DFT results

Cu3N (Pm-3m)
functional: r²SCAN-L
heat of formation: 0.23 eV per atom
measured: formation enthalpy = 17.78 kcal/mol, or 0.1928 eV/atom (298 K)

AlB2-type YSi₂
functional: HSE06
lattice parameter a: 4.047 angstrom
c-axis lattice parameter: 4.002 angstrom
measured: a = 3.85, c = 4.14 Å (diffraction)

KV₄O₁₀ (Cmcm)
functional: RPBE
remark: it relaxed far from the starting structure; in its own antiferromagnetic order
magnetic moment: 0.00 μB/atom

KEuPSe₄ (P2₁/m)
functional: vdW-DF3-opt2
magnetic moment: 0.99 μB/atom

Cs2AgBiBr6 (Fm-3m)
functional: LAK
C33: 42.1 GPa
C44: 6.7 GPa
C66: 6.7 GPa
measured: C44 = 10.1 GPa (single crystal, 293 K, Brillouin light scattering)

delta-Er₂S₃ (P2₁/m)
functional: B3LYP
atomic volume: 24.1 Å^3/atom
measured: volume = 22.95 Å³/atom (diffraction)

delta-TaN (Fm-3m)
functional: rVV10
atomic volume: 11.1 Å^3/atom
measured: TaN (P6/mmm): volume = 11.31 Å³/atom (diffraction)

AlB2-type TiB₂
functional: LAK
atomic volume: 8.6 Å^3/atom
measured: volume = 8.55 Å³/atom (diffraction)

anglesite (PbSO₄)
functional: MS2
lattice parameter a: 8.442 angstrom
length of lattice vector b: 5.389 angstrom
c-axis lattice parameter: 6.973 angstrom
measured: a = 8.48 Å (synchrotron powder XRD, on the paper's own axes)

Re₂C (P6₃/mmc)
functional: r²SCAN0
atomic volume: 11.3 Å^3/atom

sphalerite ZnTe
functional: rev-vdW-DF2
C33: 64.7 GPa
C44: 29.9 GPa
C66: 29.9 GPa
measured: C44 = 31.15 GPa (cubic, single crystal, 298 K)

Sn2P2Se6 (P21/c)
functional: LDA
lattice parameter a: 6.738 angstrom
length of lattice vector b: 7.542 angstrom
c-axis lattice parameter: 11.348 angstrom
unit-cell angle β: 124.80 deg
measured: a = 6.808, b = 7.682, c = 11.667 Å (single crystal, 293 K, single-crystal X-ray diffraction, on the paper's own axes)

NaH₃Se₂O₆ (P2₁/c)
functional: GGA-PBEsol
atomic volume: 11.7 Å^3/atom

α-Co (P6₃/mmc)
functional: revPBE+D3
lattice parameter a: 2.463 angstrom
c-axis lattice parameter: 3.981 angstrom
measured: a = 2.51 Å (hexagonal)

wurtzite ZnO
functional: GGA-PBEsol
remark: the highest of several in any direction
Γ-point LO phonon wavenumber: 537 cm^-1
measured: zone-centre LO phonon = 583 cm⁻¹ (wurtzite, E1, bulk sample, Raman spectroscopy)

CeSn₃ (Pm3̄m)
functional: r²SCAN
cohesive energy: 3.95 eV per atom